{"compound": "Er3RuC4", "space_group": "Immm", "system": "(112) surface", "method": "r²SCAN", "work function φ [eV]": 3.2}
{"compound": "tetragonal S12A7", "space_group": "I-4, No. 82", "method": "r2SCAN0", "theoretical Eg^dir [eV]": 3.77, "volumetric mass density [g cm⁻³]": 3.53, "E_compound − E_competing phases [meV/atom]": 17}
{"compound": "Sn3GeO5", "space_group": "P21", "method": "r²SCAN", "V/N [Å³ per atom]": 16}
{"compound": "Mg2HgTe3", "space_group": "Cc", "method": "AMSET without the carriers' screening of phonons (r2SCAN's bands fitted to HSE06's, with spin-orbit coupling)", "ratio of POP to total scattering rate for holes in the pristine crystal at T = 600 K [%]": 96, "p-type power factor anisotropy at 600 K (AMSET, best-axis peak over worst-axis value at the same doping)": 1.2, "doping-optimised p-type AMSET power factor along the most favourable axis at 600 K [μW/(cm K²)]": 8.7, "AMSET electrical conductivity at 600 K for a hole concentration of 10¹⁹ cm⁻³ [S/cm]": 15, "hole drift mobility μ computed using AMSET at a carrier density of 10¹⁹ cm⁻³ and 600 K [cm²/Vs]": 9}
{"compound": "CaTi2SnO6", "space_group": "Pmc21", "method": "r2SCAN+rVV10", "V/N [Å³ per atom]": 12}
{"compound": "Ho2Rh5B4", "space_group": "Fmmm", "method": "r2SCAN+rVV10", "remark": "4f moments left out", "net magnetization [Bohr magnetons per atom]": 0.0}
{"compound": "Cu2MgSiTeS3", "space_group": "Cm", "method": "HSE", "theoretical Eg^dir [eV]": 2.23}
{"compound": "orthorhombic Sr3Al2N4", "space_group": "Pnna, No. 52", "method": "Boltzmann equation in r2SCAN", "relative coherence contribution to the lattice thermal conductivity at room temperature (BTE, r2SCAN) [%]": 14.90, "ratio of largest to smallest principal lattice thermal conductivity at room temperature from the phonon Boltzmann equation at the r²SCAN level": 2.22, "κ_lat along the lowest-conductivity axis (T = 300 K, r²SCAN) [W/m-K]": 2.63, "mean ratio of phonon line width to phonon frequency at room temperature (DFT-BTE, r2SCAN) [%]": 1.80, "Tr(κL)/3 at room temperature from DFT (r2SCAN) and the Boltzmann transport equation [W/m-K]": 3.74}
{"compound": "orthorhombic Sm2Pt3Ga5", "space_group": "Ibam, No. 72", "method": "r²SCAN", "remark": "4f moments left out", "net magnetization [Bohr magnetons per atom]": 0.0}
{"compound": "monoclinic Sr2TiO(AsO4)2", "space_group": "P21/c, No. 14", "method": "HSE", "theoretical energy gap [eV]": 5.0}
{"compound": "triclinic BaZr6O13", "space_group": "P-1, No. 2", "method": "r2SCANh", "clamped-ion dielectric permittivity ε(∞)": 4.07, "wavenumber of the lowest optical phonon at the Γ point [cm-1]": 28, "highest zone-centre vibrational frequency including the LO shift [cm-1]": 807}
{"compound": "tetragonal Fe7Ni5", "space_group": "P4/mmm, No. 123", "system": "(113) surface", "method": "r²SCAN", "work function φ [eV]": 4.9}
{"compound": "orthorhombic Cr2SiB2", "space_group": "Cmmm, No. 65", "system": "(041) surface, NM calculation", "method": "r²SCAN", "surface energy per unit area [J m⁻²]": 2.4}
{"compound": "FeBi2", "space_group": "I4/mcm", "method": "r²SCAN", "ΔEf [eV atom⁻¹]": 0.4}
{"compound": "orthorhombic Rb3Tl3Bi2", "space_group": "Cmcm, No. 63", "system": "(111) surface", "method": "r²SCAN", "remark": "perhaps lowered by a distortion", "surface energy per unit area [J m⁻²]": 0.2}
{"compound": "orthorhombic Ca(VO)2(PO4)2", "space_group": "Fdd2, No. 43", "method": "r2SCAN+U", "V/N [Å³ per atom]": 11, "experimental value": "volume = 11.15 Å³/atom (293 K, diffraction)"}
{"compound": "Nb6AlSb", "space_group": "Pm-3", "system": "(321) surface", "method": "r²SCAN", "work function φ [eV]": 3.8}
{"compound": "monoclinic ordered Mg0.8Zn0.2O", "space_group": "C2/m, No. 12", "method": "Boltzmann equation in r2SCAN", "relative coherence contribution to the lattice thermal conductivity at room temperature (BTE, r2SCAN) [%]": 4.58, "ratio of largest to smallest principal lattice thermal conductivity at room temperature from the phonon Boltzmann equation at the r²SCAN level": 1.86, "lattice contribution to the thermal conductivity along the least conducting axis at room temperature, calculated by solving the BTE with the r²SCAN functional [W/m-K]": 11.38, "mean ratio of phonon line width to phonon frequency at room temperature (DFT-BTE, r2SCAN) [%]": 1.41, "average κL (r2SCAN, 300 K) [W/m-K]": 16.25}
{"compound": "ThOs2Al2B", "space_group": "P4/mmm", "system": "spin-orbit: if heavy", "method": "derived from Eliashberg theory (on r2SCAN's linear response, with PBEsol's spin-orbit correction)", "pair-breaking current density in the absence of defects [MA/cm²]": 6.6}
{"compound": "MgSn2O3", "space_group": "Pnma", "system": "(001) surface", "method": "r²SCAN", "surface energy per unit area [J m⁻²]": 0.5}
{"compound": "orthorhombic CuInSeS", "space_group": "I212121, No. 24", "method": "r2SCAN+rVV10", "ΔEf [eV atom⁻¹]": -0.6}
{"compound": "orthorhombic Er3Ag2Ga9", "space_group": "Immm, No. 71", "method": "r²SCAN", "volumetric mass density [g cm⁻³]": 8.62, "E_compound − E_competing phases [meV/atom]": 15, "density of states at the Fermi level [per eV per atom]": 0.40}
{"compound": "cubic CaLa2Se4", "space_group": "Fd-3m, No. 227", "method": "r2SCAN+rVV10", "ΔEf [eV atom⁻¹]": -2.2}
{"compound": "monoclinic BaIn2As2", "space_group": "P2/m, No. 10", "method": "r²SCAN", "theoretical energy gap [eV]": 0.4}